Computed values

Ba₂NI (space group R3̄m)
functional: DFT (r2SCAN)
volume: 31.9 Å³ per atom

Hg₅Se₄Te (space group R3m)
functional: PET-OMAD-S (machine-learned potential)
volume: 30.0 Å³ per atom

Zr₂AuAl₃ intermetallic (space group R3̄m)
functional: HISS
volume: 17.6 Å³ per atom

As₂SiO₅ (space group Cmc2₁)
functional: MACE-MPA-0 (machine-learned potential)
remark: doubtful: it relaxed to a cell whose proportions differ from the given one's by over 8%
volume: 15.4 Å³ per atom

double perovskite Ba₂HoSbO₆, (001)-plane biaxial strain: -1.5%
functional: PET-OMat-S (machine-learned potential)
remark: not the ground state
volume: 15.0 Å³ per atom

InAl₃P₃As (space group Amm2), under an applied pressure of 1 GPa
functional: GFN1-xTB (tight binding)
volume: 22.3 Å³ per atom

Sr₂STe (space group P4/mmm)
functional: vdW-DF-C09
volume: 31.6 Å³ per atom

Zr₂TaRu₆In₃ intermetallic (space group Cmmm)
functional: r²SCAN+SOC
volume: 16.6 Å³ per atom

PtPd3 (space group P-6m2)
functional: EAM (force field)
volume: 14.8 Å³ per atom

BaSrCa₂P₂O (space group I4mm), uniaxial [001] strain of -0.5%
functional: hybrid DFT (HSE06)
volume: 24.5 Å³ per atom

In₅PAs₃Sb (space group Imm2)
functional: DFT-PBEsol
volume: 28.8 Å³ per atom

In₃BSb₄ (space group I4̄2m)
functional: MS-PBEl
volume: 30.2 Å³ per atom

SiBr4 (space group I-42m), at 4 GPa
functional: vdW-DF2
volume: 28.3 Å³ per atom
experiment: SiBr4 (P21/c) at ambient pressure: volume = 33.91 Å³/atom (147 K, diffraction)

Ga3Al2Bi4Sb (space group P1)
functional: DFT-PBEsol
volume: 31.2 Å³ per atom

TiNiCuIn intermetallic (space group F4̄3m)
functional: DFT (r2SCAN)
volume: 14.4 Å³ per atom

cadmium zinc oxide (Cd₃ZnO₄) (space group Pm)
functional: MACE-MPA-0 (machine-learned potential)
volume: 15.7 Å³ per atom

CsRb₃TeSe (space group I2₁2₁2₁)
functional: DFT (LDA)
volume: 44.8 Å³ per atom

Cs₃TeO₄F (space group P4̄3m), (111)-plane biaxial strain: -1.5%
functional: DFT-PBEsol
volume: 25.2 Å³ per atom

V₂Mn intermetallic (space group I4/mmm), (110)-plane biaxial strain: -1.5%
functional: DFT-PBEsol
volume: 11.7 Å³ per atom

bismuthinite (Bi₂S₃) (space group Pnma), uniaxial [001] strain of -2.4%
functional: PET-OMat-S+D3(BJ) (machine-learned potential)
volume: 23.9 Å³ per atom
experiment: unstrained Bi2S3 (Pnma): volume = 25.11 Å³/atom (diffraction)

Ge₇Si₃ (space group R3m), (112̄0)-plane biaxial strain: +2.4%
functional: hybrid DFT (HSE06)
volume: 22.9 Å³ per atom

Y₂SiS (space group R3̄m)
functional: HSEsol
volume: 22.6 Å³ per atom

Tl2H2I3Br (space group Fmm2), -0.5% biaxial strain in the (001) plane
functional: DFT (LDA)
volume: 28.3 Å³ per atom

C2BiO3 (space group C2/m)
functional: rVV10
volume: 14.1 Å³ per atom

MoNiCu₂ intermetallic (space group P4mm)
functional: DFT (r2SCAN)
volume: 12.2 Å³ per atom

CsK3Cl4 (space group Cmmm)
functional: DFT (r2SCAN)
volume: 34.2 Å³ per atom

Mg2CdO3 (space group P-3m1)
functional: DFT (LDA)
volume: 10.4 Å³ per atom

ScNi₅ intermetallic (space group F4̄3m), (111)-plane biaxial strain: -0.8%
functional: DFT (LDA)
volume: 11.4 Å³ per atom
experiment: unstrained ScNi5 (P6/mmm): volume = 12.34 Å³/atom (diffraction)

Hf₄AgCu intermetallic (space group P4/mmm)
functional: DFT-PBEsol
volume: 19.0 Å³ per atom

Ba₂Ca₂Au₄As₃P (space group Cm), under an applied pressure of 3 GPa
functional: PET-MAD-S 1.6 (machine-learned potential)
volume: 23.3 Å³ per atom

Ba4SbBiO (space group I4mm)
functional: SevenNet-0 (machine-learned potential)
volume: 38.2 Å³ per atom

AgI (space group Cmme)
functional: optB88-vdW
remark: doubtful: it relaxed to a cell whose proportions differ from the given one's by over 8%
volume: 36.7 Å³ per atom
experiment: AgI (P6mm): volume = 34.45 Å³/atom (diffraction)